Simulation summary

DFT (PBEsol) predicts that the Hf_Ca defect in calcium hexaboride (Pm-3m) (1 in every 8 substituted) (remark: doubtful) has a total spin magnetic moment of the cell of 0.275 μ_B and a highest spin moment of any atom of 0.060 μ_B.
PET-OMat-S (machine-learned potential) predicts that the neutral As_i defect in ordered Ga0.4Al0.6As0.6Sb0.4 (P1) (30-atom supercell, elemental reference states) has an E_f of 2.17 eV.
rev-vdW-DF2 gives 1T-platinum(IV) sulfide a lattice parameter a of 3.579 angstrom and a unit cell dimension c of 5.009 angstrom. In the lab, PtS2 (P-3m1) shows a = 3.537 Å (CdI2 type).
DFT (r2SCAN) gives a freestanding sheet of 1T-niobium disulphide (P-3m1) (thickness 1 layer) a mean density of states in a window of roughly ±0.2 eV centred on E_F of 0.579 states/eV per atom.
DFT (PBE) predicts that the (110) surface of rock-salt LaSb (Fm-3m) (9.1 Å film) has a work function φ of 3.51 eV.
DFT (PBE) gives the (100) surface of ScInN2 (C2/m) (20.4 Å film) an E_vac − E_CBM of 2.43 eV.
revPBE predicts that a (110)-oriented surface of 3C-gallium(III) phosphide (13.6 Å thick film) has an E_vac − E_CBM of 4.11 eV. In the lab, the (110) surface of GaP (F-43m) shows an electron affinity of 3.74 eV ((110) face, photoemission ionisation energy less the band gap).
DFT (r2SCAN) gives the neutral V_N defect (site 6 of 6) in ZnAl6SiN8 (Pm) (32-atom supercell, elemental reference states) (remark: doubtful: it includes the strain energy of another functional's geometry) an E_f of 6.53 eV.
AM05 predicts that ZrO2 (Pnma) has a calculated band-gap energy of 4.04 eV. Measurements on ZrO2 (phase not stated) find a band gap of 5.8 eV (indirect).
DFT (PBEsol) gives the (100) surface of GaB2N3 (Imm2) (4.1 Å film) an E_vac − E_VBM of 5.69 eV.
LAK gives Sc substituting for Ti in TiSiC2 (P63mc) (1 in 8) a total spin magnetic moment of the cell of 0.998 μ_B and a highest spin moment of any atom of 0.143 μ_B.
rev-vdW-DF2 gives orthorhombic germanium monosulfide a formation energy from the elements of -0.40 eV per atom. In experiments on it, the formation enthalpy is -69 kJ/mol (298 K).
DFT (r2SCAN) gives the Zn_Cu defect in Cs2AuCuO2 (C2/m) (1 in every 6 substituted) (remark: doubtful: the moment doesn't fit the electron count, so bands are partly filled on this k-mesh) a total spin magnetic moment of the cell of 0.500 μ_B and a highest spin moment of any atom of 0.053 μ_B.
MACE-MPA-0+D3(BJ) (machine-learned potential) predicts that a (11-20)-oriented surface of Al2CTe (R3m) (7.3 Å thick film) has a specific surface energy of 0.69 J/m².
DFT (r2SCAN) gives a (101)-oriented surface of La2Ni2In (P4/mbm) (3.5 Å thick film) a mean density of states in a window of roughly ±0.2 eV centred on E_F of 0.832 states/eV per atom.
PET-MAD-S 1.6 (machine-learned potential) gives a (11-20)-oriented surface of WMoN (R3m) (5.7 Å thick film) a specific surface energy of 3.21 J/m².
DFT (LDA) gives a (10-10)-oriented surface of wurtzite cadmium telluride (8.1 Å thick film) an E_vac − E_VBM of 5.58 eV. In the lab, CdTe (phase not stated) shows an ionisation energy of 5.78 eV (photothreshold).
DFT (LDA) gives the S_N defect (site 1 of 2) in Hf2CN (P2/m) (1 in every 6 substituted) (remark: doubtful: it includes the strain energy of another functional's geometry) an energy of substitution of 2.87 eV.
optB86b-vdW gives ordered SnS0.5Se0.5 (R-3m) (remark: doubtful: it includes the strain energy of another functional's geometry) a formation energy from the elements of -0.52 eV per atom.
DFT (PBE) gives a (100)-oriented surface of TaW2 (Fmmm) (6.4 Å thick film) a calculated band-gap energy of 0.00 eV.
PET-OMat-S (machine-learned potential) gives Cs4SnPb3I12 (Pm) a transverse wave speed c_T in a polycrystalline solid of 0.953 km/s and an elastic Debye temperature θ_D of 87.02 K.
DFT (LDA) gives a (110)-oriented surface of CoFe (Pm-3m) (9.9 Å thick film) a mean density of states in a window of roughly ±0.2 eV centred on E_F of 0.732 states/eV per atom, a DOS spin polarization near E_F of -53.27 % and a highest spin moment of any atom of 2.821 μ_B.
DFT (PBE) predicts that the (110) surface of L10 NiPt (P4/mmm) (11.5 Å film) has a mean density of states in a window of roughly ±0.2 eV centred on E_F of 1.529 states/eV per atom, a DOS spin polarization near E_F of -57.47 % and a highest spin moment of any atom of 0.779 μ_B.
DFT (PBE) predicts that β-sodium metaaluminate has a cell volume per atom of 12.8 A^3/atom.
DFT (LDA) gives a (101)-oriented surface of tetragonal diiron boride (I4/mcm) (8.0 Å thick film) a mean density of states in a window of roughly ±0.2 eV centred on E_F of 0.938 states/eV per atom, a DOS spin polarization near E_F of -23.62 % and a highest spin moment of any atom of 2.324 μ_B.
DFT (r2SCAN) predicts that a (010)-oriented surface of In2AlP2As (Cm) (10.3 Å thick film) has a specific surface energy of 0.74 J/m².
DFT (r2SCAN) predicts that silicon dioxide (Cc) has a formation energy from the elements of -3.05 eV per atom. Experimentally, it has a formation enthalpy of -907.4 kJ/mol, or -3.135 eV/atom (298.15 K, assessed thermochemical data).
r2SCAN+D3(BJ) predicts that the neutral V_Sr defect (10-fold site) in alpha-Sr3P2O8 (52-atom supercell) has a total spin magnetic moment of the cell of 2 μ_B and a highest spin moment of any atom of 0.200 μ_B.
hybrid DFT (HSE06) predicts that GaPO4 (I-4) has a calculated band-gap energy of 6.76 eV. Measurements on GaPO4 (P3121) find a band gap of 7.1 eV.
DFT (PBE) predicts that CdZnSnO4 (Pmc2_1) has a cell volume per atom of 13.3 A^3/atom.
DFT (PBEsol) predicts that the neutral V_Ge defect (site 3 of 5) in ordered Si0.5Ge0.5 (Cm) (30-atom supercell) has a mean outward NN displacement Δr around the defect of -0.364 angstrom and a maximum host-atom displacement of 0.478 angstrom.
DFT (r2SCAN) gives ordered Hf0.25Zr0.75Se0.5S1.5 (C2) a mean interatomic distance between sulfur and its 3 nearest neighbouring atoms of 2.557 angstrom and a mean interatomic distance between selenium and its 3 nearest neighbouring atoms of 2.626 angstrom.